Simulation summary

When Th₃Ge₂ [#127] is calculated with r2SCAN meta-GGA, the mean atomic volume is 27 A^3/atom. In experiments on it, the volume is 26.51 Å³/atom (diffraction).

When Nd₃CuSnS₇ [#173] is calculated with HSE06 hybrid DFT, the mean atomic volume is 23 A^3/atom.

When Cu₃Mn₃Te₈ [#166] is calculated with r2SCAN meta-GGA, the mean atomic volume is 25 A^3/atom.

We ran r²SCAN+rVV10 on Ag₂CdGeTeSe₃ [#8] and found that its mean atomic volume is 27 A^3/atom.

When Y₄Se₃S [#65] is calculated with r2SCAN meta-GGA, the mean atomic volume is 23 A^3/atom.

When Ba5Au2O8 [I4/mmm] is calculated with r²SCAN+rVV10, the mean atomic volume is 17 A^3/atom.

We ran r2SCAN meta-GGA on Sr₂Ag₂ZrS₅ [#12] and found that its mean atomic volume is 23 A^3/atom.

When BBN [#42] is calculated with HSE06 hybrid DFT, the mean atomic volume is 14 A^3/atom.

We ran HSE06 hybrid DFT on Sc3MoO6 [R-3] and found that its mean atomic volume is 12 A^3/atom.

When TaFe4Ir [P3m1] is calculated with r2SCAN meta-GGA, the mean atomic volume is 13 A^3/atom.

We ran r²SCAN+rVV10 on Ba₂Ir₃O₈ [#12] and found that its mean atomic volume is 15 A^3/atom.

When gadolinium disilicate [#2] is calculated with r2SCAN meta-GGA, the mean atomic volume is 12 A^3/atom. In the lab, it shows a volume of 12.29 Å³/atom (diffraction).